First-principles data

When Mg2Zn3Ge4As9 in C2, No. 5 is calculated with r2SCAN, the heat of formation is -0.3 eV atom⁻¹.
We ran r²SCAN+rVV10 on AlPSe4 in I222, No. 23 and found that its heat of formation is -0.5 eV atom⁻¹.
We ran r2SCAN on LaReH9 in P-6m2, No. 187 and found that its heat of formation is -0.3 eV atom⁻¹.
We ran r2SCAN on LiZnPO4 in Pnma and found that its heat of formation is -2.3 eV atom⁻¹.
We ran r²SCAN+rVV10 on V2O5 in Cmcm and found that its heat of formation is -2.4 eV atom⁻¹. Experiment gives V2O5 (Pmmn) a formation enthalpy of -1550 kJ/mol, or -2.295 eV/atom (298 K, Kubaschewski thermochemical tables).
When SrS5O16 in P1, No. 1 is calculated with r²SCAN+rVV10, the heat of formation is -1.5 eV atom⁻¹.
When KSnH3 in Cm, No. 8 is calculated with r²SCAN+rVV10, the heat of formation is -0.1 eV atom⁻¹.
We ran r2SCAN on YAgO2 in R-3m, No. 166 and found that its heat of formation is -2.5 eV atom⁻¹.
When SrNiSb in Pnma, No. 62 is calculated with r2SCAN, the heat of formation is -0.6 eV atom⁻¹.
When LiBiSb2 in P-3m1, No. 164 is calculated with r2SCAN, the heat of formation is -0.1 eV atom⁻¹.
When BaPt2 in Fd-3m, No. 227 is calculated with r2SCAN, the heat of formation is -0.9 eV atom⁻¹.
When Ca2ZnN2 in I4/mmm, No. 139 is calculated with r²SCAN+rVV10, the heat of formation is -0.9 eV atom⁻¹. Measurements on it find a formation enthalpy of -379 kJ/mol (298 K, calorimetry).
We ran rev-vdW-DF2 on CsBiOBr2 in P4/mmm, No. 123 and found that its heat of formation is -1.2 eV atom⁻¹.
When Li2HgAl in F-43m is calculated with r2SCAN, the heat of formation is -0.3 eV atom⁻¹.
When orthorhombic perovskite strontium zirconate in Pnma, No. 62 is calculated with r2SCAN, the heat of formation is -3.6 eV atom⁻¹. When it is measured, the formation enthalpy is -1768 kJ/mol (orthorhombic perovskite, powder, 298.15 K, emf third-law analysis combined with binary oxide data).
We ran r2SCAN on SmSF in P4/nmm, No. 129 and found that its heat of formation is -3.4 eV atom⁻¹.